Computed values

Q: What does B1WC give for RuO$_{4}$ (ruthenium tetraoxide) (space group C2/c) (P = 3 GPa)?
A: The computed electronic band gap is 3.34 eV.

Q: What does PBEsol give for Rb2Ag2HfTe4 (space group C2/m) (+1% biaxial strain in the (001) plane)?
A: The volume is 30.9 A^3/atom.

Task: estimate the PBEsol result for SrCuBi (space group P4/nmm).
Answer: lattice parameter a 4.697 Å, lattice parameter c 7.162 Å, theoretical density 7.569 g cm⁻³ and mean NN distance 2.925 Å

Task: estimate the PET-OMat-S (machine-learned potential) result for manganese nickel germanide (Mn$_{2}$NiGe) (space group P4/mmm).
Answer: minimum optical phonon frequency ω$_{min}$ at the Γ point (imaginary modes negative) 175.3 1/cm

Q: What does PBEsol give for lanthanum hafnium niobium oxide (LaHfNbO$_{6}$) (space group P312)?
A: The shear modulus (VRH average) is 55.56 GPa, the aggregate Young's modulus Y (VRH) is 147.4 GPa, the elastic constant C$_{11}$ is 275.2 GPa, the elastic constant C$_{12}$ is 142.3 GPa and the elastic constant C$_{13}$ is 95.71 GPa.

Task: estimate the MS-PBEl result for intermetallic V$_{6}$AlSn (space group Pm$\bar{3}$).
Answer: electron spin polarization in an energy window around E$_{F}$ -37.90 % and largest on-site spin moment 0.353 Bohr magnetons

Q: What does PBEsol give for β-berlinite (aluminium orthophosphate) (ε$_{biax}$ = -1% in the (0001) plane) (remark: doubtful)?
A: The m$_{h}$* (harmonic average over directions) is 2.983 m_e.

Task: estimate the r²SCAN result for CoIrSb$_{2}$O$_{8}$ (space group P$\bar{1}$) (ε$_{biax}$ = +0.75% in the (010) plane).
Answer: volume 11.3 A^3/atom

Q: What does PBEsol give for intermetallic Ca$_{2}$Au$_{2}$Cu$_{3}$ (space group C2/m) ([001] axis strained uniaxially by +2.4%)?
A: The volume is 18.6 A^3/atom.

Task: estimate the r²SCAN+rVV10 result for ZrTi$_{3}$Se$_{6}$Te$_{2}$ (space group P3m1).
Answer: DOS near E$_{F}$ (about ±0.4 eV) 0.342 states/eV per atom

Q: What does r²SCAN give for magnesium tin antimonide (MgSn$_{2}$Sb$_{2}$) (space group R$\bar{3}$m)?
A: The elastic constant C$_{33}$ is 62.13 GPa, the elastic constant C$_{44}$ is 24.05 GPa, the Hill-averaged Poisson ratio is 0.261, the longitudinal sound velocity v$_{l}$ (polycrystalline) is 3.637 km s⁻¹, the transverse elastic wave velocity in the polycrystal is 2.067 km s⁻¹ and the Debye temperature from elastic constants is 224.1 K.

Q: What does PET-OMAD-S (machine-learned potential) give for zinc tungsten selenide (ZnWSe$_{4}$) (space group Cc)?
A: The transverse elastic wave velocity in the polycrystal is 1.475 km s⁻¹ and the Debye temperature from elastic constants is 174.2 K.

Q: What does HSE06 give for Nb15Co (space group Cmmm) (+1.6% uniaxial strain along [010], other dimensions held)?
A: The DOS near E$_{F}$ (about ±0.4 eV) is 0.977 states/eV per atom.

Task: estimate the r²SCAN+D3(BJ) result for C$_{14}$H$_{8}$Te$_{2}$ (space group P2$_{1}$/c) (remark: doubtful: two programs disagree under rVV10).
Answer: lattice constant b 6.385 Å and average of the 2 shortest interatomic distances from the Te site 2.082 Å

Task: estimate the PBEsol result for scandium silver vanadium telluride (Sc$_{3}$Ag$_{3}$VTe$_{8}$) (space group R$\bar{3}$m).
Answer: volume 26.3 A^3/atom

Q: What does MS1 give for Mg$_{2}$SiGeP$_{2}$As$_{2}$ (space group P1) (P1 atomic arrangement with 58% mixed pairs) (remark: doubtful)?
A: The CBM effective mass is 0.61 m_e.

Q: What does PET-MAD-S 1.6 (machine-learned potential) give for intermetallic Y$_{2}$AuCu (space group Pmc2$_{1}$)?
A: The shear modulus (VRH average) is 27.68 GPa, the aggregate Young's modulus Y (VRH) is 73.94 GPa, the Hill-averaged Poisson ratio is 0.336, the longitudinal sound velocity v$_{l}$ (polycrystalline) is 3.746 km s⁻¹, the transverse elastic wave velocity in the polycrystal is 1.863 km s⁻¹ and the Debye temperature from elastic constants is 219.4 K.

Q: What does SevenNet-l3i5 (machine-learned potential) give for Pd7Ge3Si (space group P-6m2)?
A: The E$_{f}$ is -0.45 eV atom⁻¹.

Q: What does LAK give for potassium cadmium hydride (K$_{2}$CdH$_{4}$) (space group I4/mmm)?
A: The CBM effective mass is 0.43 m_e.

Q: What does SOGGA give for Y6NbS12 (space group R-3)?
A: The DOS near E$_{F}$ (about ±0.4 eV) is 0.498 states/eV per atom.

Q: What does CAM-B3LYP give for SC16 GaAs (space group Pa-3) (-4.5% uniaxial strain along [111], other dimensions held)?
A: The E$_{strain}$ is 22.63 meV/atom and the uniaxial normal stress (compression negative) is -7.798 GPa.

Task: estimate the PBEsol result for intermetallic MoPd$_{8}$ (space group I4/mmm) (+1.5% (001) biaxial strain, out-of-plane dimension fixed).
Answer: E$_{strain}$ 9.082 meV/atom and average of the two in-plane principal stresses (tension taken as positive) 6.340 GPa

Q: What does HSE06 give for barium strontium rhodium hydride (BaSrRhH$_{5}$) (space group Imm2) ([100] axis strained uniaxially by -1.2%) (remark: doubtful: the k-points may have missed a band edge, or a crossing of bands)?
A: The computed electronic band gap is 1.03 eV.

Q: What does EAM (force field) give for Fe (elemental iron) (space group R$\bar{3}$m)?
A: The volume is 11.9 A^3/atom.
Experiment gives Fe (Im-3m) a volume of 11.70 Å³/atom (8 K, diffraction).

Q: What does HSEsol give for intermetallic CuAl$_{8}$ (space group I4/mmm)?
A: The volume is 15.5 A^3/atom.

Q: What does LDA give for C$_{14}$H$_{12}$O$_{8}$S$_{4}$ (space group P$\bar{1}$) (P = 1.5 GPa)?
A: The m$_{h}$* (harmonic average over directions) is 1.772 m_e.

Q: What does PET-OMat-S (machine-learned potential) give for Ag4CuIn3 (space group P3m1) (+1.6% biaxial strain in the (11-20) plane)?
A: The volume is 19.9 A^3/atom.

Q: What does LDA give for CsCl-type SrTe (space group Pm-3m)?
A: The CBM effective mass is 0.35 m_e.

Task: estimate the HSE06 result for indium copper titanium chloride (InCuTiCl$_{6}$) (space group P312) (ε$_{biax}$ = +1.5% in the (0001) plane).
Answer: computed electronic band gap 1.45 eV

Q: What does HSE06 give for Ni$_{6}$SiGe (space group P4/mmm) ([100] axis strained uniaxially by +2%)?
A: The computed electronic band gap is 0.00 eV.

Q: What does PBEsol give for Cs$_{2}$HI (space group P4/mbm) (ε$_{biax}$ = +0.5% in the (001) plane)?
A: The volume is 40.8 A^3/atom.

Q: What does r²SCAN give for TlCuO2 (space group P63/mmc) (-1.5% biaxial strain in the (0001) plane) (remark: doubtful: the average over energy may be far from the value at the Fermi level itself, and can even change the other way)?
A: The DOS near E$_{F}$ (about ±0.2 eV) is 0.433 states/eV per atom.